First-principles data

Co$_{6}$In$_{2}$CN (Fm$\bar{3}$m)
functional: r2SCAN+rVV10
magnetization M: 0.69 μB/atom

Co$_{2}$PdPt$_{5}$ (I4/mmm), uniaxial [001] strain of +1.2%
functional: HISS
magnetization M: 0.91 μB/atom

InTi2AlSb4 (R3m)
functional: r²SCAN
magnetization M: 0.27 μB/atom

BaGd$_{2}$O$_{3}$ (P$\bar{3}$m1)
functional: r2SCAN-L
remark: not the ground state
magnetization M: 2.27 μB/atom

MnTe$_{5}$ (P2/m)
functional: r²SCAN
magnetization M: 0.00 μB/atom

MnFeSe$_{2}$ (P$\bar{4}$m2)
functional: r2SCAN-L
magnetization M: 0.95 μB/atom

MnGe (P6/mmm)
functional: r2SCAN+rVV10
magnetization M: 1.10 μB/atom
measured: MnGe (cubic B20 (FeSi type), P213): saturation moment per atom 1 μB (ceramic, high-field magnetisation)

B2 NiMn (Pm-3m), +1.6% uniaxial strain along [110]
functional: r2SCAN-L
magnetization M: 2.25 μB/atom

NaLi$_{2}$MoF$_{6}$ (R$\bar{3}$), uniaxial [0001] strain of -1.5%
functional: TASK
magnetization M: 0.30 μB/atom

B2 CoFe (Pm-3m), -1% biaxial strain in the (111) plane
functional: HSE
magnetization M: 2.49 μB/atom
measured: unstrained CoFe (Pm-3m): saturation moment per atom 2.4 μB (nearly complete atomic order)

VZn$_{3}$ (Fm$\bar{3}$m)
functional: GGA-PBEsol
magnetization M: 0.54 μB/atom

VRuIrGa (F$\bar{4}$3m), at a pressure of 3 GPa
functional: r2SCAN+rVV10
magnetization M: 0.25 μB/atom

CeCuOTe (P4/nmm)
functional: GGA-PBEsol
magnetization M: 0.25 μB/atom

BaNiZnF$_{6}$ (P312)
functional: PBEsol+SOC
magnetization M: 0.22 μB/atom

Sc$_{2}$MnRu$_{2}$Sn (P$\bar{3}$m1)
functional: v2-sregTM
magnetization M: 0.48 μB/atom

TiFeCoSi (F$\bar{4}$3m), (001) biaxial strain, ε = -0.75%
functional: MS-B86bl
magnetization M: 0.25 μB/atom
measured: unstrained TiFeCoSi (F-43m): saturation moment per atom 0.3108 μB (magnetometry)